DFT results

rev-vdW-DF2 run on MgCu2SiSe4 (Pmn21), Bi substituting for Si, 1 in 4 (remark: doubtful) finished: M_tot per cell = 0.336 μ_B, maximum site-projected spin moment = 0.034 μ_B
DFT (r2SCAN) run on CsPbIBr2 (Pmn21, No. 31) finished: theoretical Eg = 3.1 eV
DFT (r2SCAN) run on ordered Ga0.2Al0.8N (I4/m, No. 87), Hg-on-Ga substitution, 1 in 4 (remark: doubtful: the moment doesn't fit the electron count, so bands are partly filled on this k-mesh) finished: theoretical widest DOS gap near the Fermi level EF = 2.765 eV, theoretical highest occupied to lowest unoccupied eigenvalue gap = 0.000 eV
r²SCAN+rVV10 run on K2PdF6 (P-3m1, No. 164), Ag-on-Pd substitution, 1 in 6 finished: ΔE_sub = 3.1 eV
HISS run on Sr6AgIn (C2/m, No. 12), neutral antisite In on the Sr sublattice (13-fold site), 32-atom cell finished: DOS within ~0.4 eV of EF = 0.769 states/eV per atom
hybrid DFT (HSE06) run on Sr5Pd2Ag (Fmmm, No. 69), neutral antisite Ag on the Pd sublattice, 32-atom cell, from the pure elements (remark: doubtful: it includes the strain energy of another functional's geometry) finished: ΔEf = 1.1 eV
rev-vdW-DF2 run on ordered Hf1.5Ti0.5BiP (P3m1, No. 156) finished: DOS within ~0.4 eV of EF = 0.367 states/eV per atom
DFT (LDA) run on NpSi2 (C2/c, No. 15), Zr-on-Np substitution, 1 in 8 finished: DOS within ~0.4 eV of EF = 1.709 states/eV per atom, spin polarization near EF = 9.69 %, M_tot per cell = 3.666 μ_B, maximum site-projected spin moment = 3.234 μ_B
r²SCAN+rVV10 run on Sr2Au4AgZn3 (C222, No. 21), Ni-on-Zn substitution (5-fold site), 1 in 9 (remark: doubtful: it includes the strain energy of another functional's geometry) finished: ΔE_sub = 0.9 eV
hybrid DFT (HSE06) run on K2TeBr4I2 (C2/m, No. 12), neutral vacant I site, 36-atom cell finished: theoretical widest DOS gap near the Fermi level EF = 1.403 eV, theoretical highest occupied to lowest unoccupied eigenvalue gap = 1.403 eV, M_tot per cell = 1 μ_B, maximum site-projected spin moment = 0.413 μ_B
PBEsol+DMFT run on Ni5Ge, (100) surface slab, about 11 Å thick finished: max. long-lived d moment (PM state) = 0.325 μ_B, maximum equal-time d-shell moment = 1.021 μ_B, quasiparticle mass renormalisation = 1.952
PBEsol+DMFT run on CoNi2 (P-3m1), (0001) surface, 12.0 Å film finished: theoretical Eg = 0.0 eV
PET-MAD-S 1.6 (machine-learned potential) run on LaY5AsP5 (P1, No. 1) finished: volume = 24 Å^3/atom
DFT (PBEsol) run on Ti3NbRu4 (P4/mmm, No. 123), neutral B interstitial defect, 32-atom cell, from the pure elements (remark: doubtful) finished: ΔEf = 0.7 eV
DFT (LDA) run on (0 1 0) Nb2IrPdSi2 surface (Pmc21, No. 26), 14.6 Å film finished: E_vac − EF = 4.5 eV
rev-vdW-DF2 run on TaTcIrAl (F-43m) finished: DOS within ~0.2 eV of EF = 0.047 states/eV per atom
DFT (r2SCAN) run on TaRuSi (Pnma, No. 62) finished: theoretical Eg = 0.0 eV [experiment: TaRuSi (Ima2): band gap 0 eV (a metal, no gap)]
r²SCAN+rVV10 run on (0 1 0) Sr6S5Se surface (C2/m, No. 12), 12.7 Å film finished: CBM depth below vacuum = 1.7 eV
DFT (PBEsol) run on (0 0 1) ScAu2Si surface (Cmcm, No. 63), 3.5 Å film finished: surface energy γ = 1.8 J m-2
OFR2 run on CaPtN (P42/mmc, No. 131) finished: DOS within ~0.4 eV of EF = 0.301 states/eV per atom
DFT (PBEsol) run on (1 1 0) Ce2Si7 surface (Cmmm, No. 65), 22.8 Å film (remark: doubtful: the average over energy may be far from the value at the Fermi level itself, and can even change the other way) finished: DOS within ~0.2 eV of EF = 0.893 states/eV per atom
vdW-DF3-opt2 run on L12 TaRh3 (Pm-3m, No. 221), Mo-on-Rh substitution, 1 in 24 finished: DOS within ~0.4 eV of EF = 0.644 states/eV per atom
OFR2 run on TaV3Mo2Os2 (Pn-3m, No. 224) finished: DOS within ~0.4 eV of EF = 0.540 states/eV per atom
HISS run on Sn5Ge3Si4 (Pm, No. 6), Bi-on-Sn substitution (site 5 of 5), 1 in 10 finished: DOS within ~0.4 eV of EF = 0.159 states/eV per atom
hybrid DFT (HSE06) run on Al2CS (I-42d), (110) surface, 8.9 Å film finished: average nearest-neighbor distance ⟨dNN⟩ = 1.997 Å, slab thickness between the outermost nuclei = 7.364 Å, shortest interatomic distance d_min = 1.831 Å
MACE-MPA-0 (machine-learned potential) run on Ni6Sb (P4/mmm), neutral Ni-on-Sb antisite, 28-atom cell, Sb-rich finished: ΔEf = 1.6 eV
DFT (r2SCAN) run on MgCd2ZnO4 (P3m1), neutral Cd vacancy (site 2 of 4), 48-atom cell (remark: doubtful: the moment doesn't fit the electron count, so bands are partly filled on this k-mesh) finished: M_tot per cell = 1.741 μ_B, maximum site-projected spin moment = 0.359 μ_B
hybrid DFT (HSE06) run on YScInAl (P4mm, No. 99), neutral vacant Sc site, 32-atom cell finished: DOS within ~0.4 eV of EF = 0.445 states/eV per atom
DFT (r2SCAN) run on SrPd3Au2 (P6/mmm, No. 191), La-on-Sr substitution, 1 in 6 finished: DOS within ~0.4 eV of EF = 0.487 states/eV per atom
DFT (r2SCAN) run on ScAgAs2 (P4/nmm) finished: ΔEf = -0.7 eV per atom
DFT (PBEsol) run on BaMgS2 (Pnma), (001) surface, 6.9 Å film finished: ionization potential (IP) = 5.8 eV
hybrid DFT (HSE06) run on Ti2Co2In (P4/mbm, No. 127) finished: DOS within ~0.2 eV of EF = 0.518 states/eV per atom